Simulation summary

compound & space group & system & experiment & theory & remark & result \\
\hline
tetragonal NbMoRu2 & P4/mmm, No. 123 & - & - & DFT (PBEsol) & - & minimum optical phonon frequency ω_min at the Γ point (imaginary modes negative) 116.2 cm⁻¹ \\
tetragonal Ba2FeNbO6 & P4/mmm, No. 123 & biaxially strained by +1.6% in the (110) plane & - & DFT (PBE) & - & volume 14.3 Å³/atom \\
monoclinic ordered MoSe0.25Te1.75 & Pm, No. 6 & - & - & DFT (LDA) & - & hole conductivity effective mass (directional harmonic mean) 1.500 mₑ \\
γ′-Fe3NiN & - & - & - & DFT (PBEsol) & doubtful: the result may have an error that comes from the set-up or the analysis & largest local spin magnetic moment μ_spin 2.116 Bohr magnetons \\
wurtzite GaN & P63mc & -2% uniaxial strain along [0001] & unstrained GaN (wurtzite, P63mc): band gap 3.4 eV (optical) & DFT (PBEsol) & - & computed min. direct gap 1.960 eV \\
trigonal InAlNSb & P3m1, No. 156 & - & - & PET-OMat-S (machine-learned potential) & without LO-TO splitting & highest-frequency Γ mode without LO–TO splitting 642 cm⁻¹ \\
rutile TiO2 & - & - & - & DFT (PBE) & doubtful: it includes the strain energy of another functional's geometry & E − E(Pbca) 16.37 meV atom⁻¹ \\
L12 AuAg3 & Pm-3m, No. 221 & - & - & LAK & - & density of states N(E) averaged over approximately EF ± 0.2 eV 0.276 states/eV per atom \\
monoclinic IrBi2 & P21/c, No. 14 & - & - & revTPSS & doubtful: it includes the strain energy of another functional's geometry & E_f 0.02 eV per atom \\
monoclinic HfCl4 & P2/c, No. 13 & - & - & rev-vdW-DF2 & - & minimum optical phonon frequency ω_min at the Γ point (imaginary modes negative) 38.39 cm⁻¹ \\
cubic SrTiO3 & - & uniaxial strain ∥ [001]: +2% & - & optB88-vdW & - & energy difference ΔE with respect to the unstrained lattice 3.792 meV atom⁻¹; axial stress under uniaxial loading (tensile positive) 5.210 GPa \\
orthorhombic ordered Sn0.3Ge0.3Si0.4 & Imm2, No. 44 & - & - & DFT (PBEsol) & - & volume 25.3 Å³/atom \\
LiBiBr4 & - & sheet, +0.5% biaxial strain in its plane & - & DFT (PBEsol) & - & hole conductivity effective mass (directional harmonic mean) 1.067 mₑ; energy difference ΔE with respect to the unstrained lattice 0.152 meV atom⁻¹; avg. in-plane σ2D (tension > 0) 0.118 N/m \\
rhombohedral ordered InP0.4Sb0.6 & R3m, No. 160 & - & - & DFT (LDA) & doubtful: it includes the strain energy of another functional's geometry & E_f -0.08 eV per atom \\
tetragonal Y2MnTiO6 & P4/mmm, No. 123 & - & - & MACE-MPA-0 (machine-learned potential) & - & minimum optical phonon frequency ω_min at the Γ point (imaginary modes negative) -154.2 cm⁻¹ \\
rhombohedral Ge3Ga2Te6 & R3m, No. 160 & biaxially strained by -2% in the (0001) plane & - & rev-vdW-DF2 & - & strain perpendicular to the (0001) plane 2.469 % \\